First-principles data

When CrSe (P63/mmc) is measured, the volume is 17.97 Å³/atom (diffraction). With BEEF-vdW, we obtain for NiAs-type CrSe (remark: not the ground state) a cell volume per atom of 20 Å³ per atom.
Calculations on Pt3TeSe5 in R3, No. 146 with HSE06+D3(BJ) yield a cell volume per atom of 20 Å³ per atom.
With vdW-DF-C09, we obtain for aluminum telluride (AlTe) in Fm-3m, No. 225 (-0.75% uniaxial strain along [001]) a cell volume per atom of 25 Å³ per atom.
Calculations on SnGe2SeTeS in Cm with HISS (remark: doubtful: it relaxed to a cell whose proportions differ from the given one's by over 8%) yield a cell volume per atom of 26 Å³ per atom.
Calculations on the Rh-In compound RhIn2 in I4/mcm, No. 140 with LDA yield a cell volume per atom of 19 Å³ per atom.
With r²SCAN+D4, we obtain for magnesium zinc silicide (MgZnSi) in F-43m, No. 216 a cell volume per atom of 18 Å³ per atom.
With HSE06, we obtain for Al3PSb2 in P3m1, No. 156 a cell volume per atom of 26 Å³ per atom.
Experiment gives Cu2SnS3 (Cc) a volume of 20.06 Å³/atom (293 K, diffraction). With r2SCAN, we obtain for copper tin sulfide (Cu2SnS3) in Imm2, No. 44 a cell volume per atom of 20 Å³ per atom.
When unstrained WSe2 (P63/mmc) is measured, the volume is 20.15 Å³/atom (diffraction). Calculations on 2H-WSe2 (+0.75% biaxial strain in the (0001) plane) with GFN1-xTB (tight binding) yield a cell volume per atom of 19 Å³ per atom.
Calculations on scandium indium oxide (Sc7InO12) in Pm, No. 6 with PBEsol yield a cell volume per atom of 10 Å³ per atom.
With PBEsol, we obtain for scandium yttrium oxide (ScYO2) in R-3m, No. 166 a cell volume per atom of 15 Å³ per atom.
With HSE06, we obtain for PtLaGeN in P4/nmm, No. 129 a cell volume per atom of 17 Å³ per atom.
With LDA, we obtain for the In-Zr-Ti compound InZr2Ti in P4/mmm, No. 123 a cell volume per atom of 20 Å³ per atom.
With PBEsol, we obtain for Sc2NS in R-3m, No. 166 a cell volume per atom of 14 Å³ per atom.
With r2SCAN, we obtain for ordered Mg0.4Cd0.4Zn0.2Se in Imm2, No. 44 a cell volume per atom of 27 Å³ per atom.
Calculations on the La-Pt-Al compound LaPt5Al2 in I4/mmm, No. 139 with r2SCAN yield a cell volume per atom of 17 Å³ per atom.
Calculations on Al2In4AsPSb4 in C2, No. 5 (at 1 GPa) with r2SCAN yield a cell volume per atom of 30 Å³ per atom.
With r²SCAN+rVV10, we obtain for tin platinum selenide (Sn2PtSe6) in P-31m, No. 162 (-0.75% biaxial strain in the (0001) plane) a cell volume per atom of 25 Å³ per atom.
Calculations on the W-Cu-Al compound WCuAl2 in I4/mmm, No. 139 with HSE06 yield a cell volume per atom of 14 Å³ per atom.
With MACE-MPA-0 (machine-learned potential), we obtain for the Mg-Y-Ir compound Mg2YIr2 in I4/mmm, No. 139 a cell volume per atom of 20 Å³ per atom.
With r2SCAN, we obtain for the Co-Ni compound Co3Ni in Pm-3m, No. 221 (at 4.5 GPa) a cell volume per atom of 10 Å³ per atom.
Experimentally, MgTa2O6 (P42/mnm) has a volume of 11.38 Å³/atom (diffraction). Calculations on magnesium tantalum oxide (MgTa2O6) in C2/m, No. 12 with PBEsol yield a cell volume per atom of 12 Å³ per atom.
Calculations on LaAuO2 in R-3m (+0.5% biaxial strain in the (0001) plane) with MACE-MPA-0 (machine-learned potential) yield a cell volume per atom of 20 Å³ per atom.
Calculations on Al2B in P-3m1 with r²SCAN+rVV10 yield a cell volume per atom of 14 Å³ per atom.
Calculations on NiAu5Sn6 in R-3 with PET-OMat-S (machine-learned potential) yield a cell volume per atom of 23 Å³ per atom.
With PBEsol, we obtain for the Y-Zn-Ga compound YZn2Ga in Amm2, No. 38 a cell volume per atom of 18 Å³ per atom.
Calculations on the La-Pt-Au-Zn compound La2PtAuZn4 in Amm2, No. 38 with HSE06 yield a cell volume per atom of 21 Å³ per atom.
With rVV10, we obtain for ordered WS0.75Se1.25 in P3m1, No. 156 (-2.4% biaxial strain in the (0001) plane) a cell volume per atom of 20 Å³ per atom.
Calculations on yttrium indium gallium nitride (YInGa2N4) in I-4, No. 82 with PET-OMat-S (machine-learned potential) yield a cell volume per atom of 14 Å³ per atom.
With optB88-vdW, we obtain for the W-Cr compound W3Cr5 in P4/mmm, No. 123 a cell volume per atom of 13 Å³ per atom.
Calculations on CuCaTeF in P4/nmm, No. 129 with PBEsol+SOC yield a cell volume per atom of 18 Å³ per atom.
With HISS, we obtain for Zr2C in C2/m a cell volume per atom of 17 Å³ per atom.